First-principles data

formula, space group, theory, bulk elastic modulus [GPa], lab value
Cd6S5Se, P3m1, MACE-MPA-0 (machine-learned potential), 49, -
monoclinic Ga6P5As, C2, MACE-MPA-0 (machine-learned potential), 80, -
tetragonal In3P2As, I-4m2, GGA-PBE, 57, -
YScB4, Immm, MACE-MPA-0 (machine-learned potential), 183, -
orthorhombic In6P5As, C222, GFN1-xTB (tight binding), 65, -
monoclinic Co4Mn2WMoP4, Pm, SevenNet-l3i5 (machine-learned potential), 208, -
Co3Ir, Pm-3m, GGA-PBEsol, 227, -
rhombohedral Zr2Hf2C3N, R-3m, PET-OMat-S (machine-learned potential), 230, -
orthorhombic In4Au, Ccce, PET-OMat-S (machine-learned potential), 43, -
BaTeO4, I41/a, SevenNet-0 (machine-learned potential), 52, -
tetragonal Al4GaP5, I-4, PET-OMat-S (machine-learned potential), 80, -
rock-salt SrS, Fm-3m, PET-OMAD-S+D3(BJ) (machine-learned potential), 57, bulk modulus = 58 GPa (powder)
monoclinic Si5GeN8, Pm, GGA-PBE, 223, -
Ni2AsI, P-6m2, PET-OMat-S (machine-learned potential), 79, -
hexagonal WO3, P6/mmm, PET-MAD-S 1.6 (machine-learned potential), 170, WO3 (P21/c): bulk modulus = 27 GPa
cubic Ga4Sb3As, P-43m, PET-MAD-S 1.6 (machine-learned potential), 52, -